First-principles data

orthorhombic Ag1 F2 Tl1 [Pnma] by HSE06 → calculated smallest direct gap 3.20 eV
orthorhombic F11 Sr3 Ta1 [Fmmm] by HSE06 → calculated smallest direct gap 6.93 eV
Hf3PdPtAuAl2Sb [P3m1] by r²SCANh → calculated smallest direct gap 0.84 eV, calculated Eg (with SOC) 0.73 eV, mass per unit volume 10.96 g/cc, formation energy ΔEcp relative to the most competing phases 50 meV atom⁻¹
orthorhombic Ag1 Al2 Cd1 Li1 S5 [C222] by HSE06 → calculated smallest direct gap 3.33 eV
trigonal magnesium tin nitride [P3m1] by HSE06 → calculated smallest direct gap 2.65 eV, calculated Eg (with SOC) 2.51 eV; vs observed: MgSnN2 (alloy, Fm-3m): band gap 2.3 eV
LiFePO4 [Pnma] by HSE06 → calculated smallest direct gap 4.19 eV, mass per unit volume 3.60 g/cc, formation energy ΔEcp relative to the most competing phases -7 meV atom⁻¹; vs observed: density 3.58 g/cm³ (triphylite, specific gravity)
monoclinic N6 O4 Si9 [P21] by HSE06 → calculated smallest direct gap 2.73 eV
double perovskite Sr2SmNbO6 by HSE06 (remark: 4f levels left out) → calculated smallest direct gap 4.91 eV, calculated Eg (with SOC) 4.79 eV
monoclinic arsenious oxide [P21] by HSE06 → calculated smallest direct gap 4.43 eV; vs observed: As2O3 (monoclinic, P21/c): band gap 4.0 eV
rhombohedral cadmium orthoborate [R-3c] by HSE06 → calculated smallest direct gap 3.43 eV, calculated Eg (with SOC) 3.30 eV
monoclinic sodium metaniobate [P2/c] by HSE06 → calculated smallest direct gap 5.39 eV; vs observed: NaNbO3 (Pbcm): smallest direct gap 4.45 eV (295 K, spectroscopic ellipsometry)
MgGaGeN3 [Cm] by HSE06 → calculated smallest direct gap 3.23 eV, calculated Eg (with SOC) 3.23 eV
LiLa3CdO6 [R-3c] by r²SCAN0 → calculated smallest direct gap 5.65 eV, mass per unit volume 7.13 g/cc, formation energy ΔEcp relative to the most competing phases 13 meV atom⁻¹
tetragonal Ca1 Cu1 N1 [P42/mmc] by r²SCAN → calculated smallest direct gap 0.51 eV
triclinic In1 Mg8 Se3 Te6 [P1] by HSEsol → calculated smallest direct gap 1.66 eV, calculated Eg (with SOC) 1.39 eV, formation energy ΔEcp relative to the most competing phases 63 meV atom⁻¹
Ga3Se2S [Cmcm] by HSE06 → calculated smallest direct gap 2.18 eV, calculated Eg (with SOC) 2.08 eV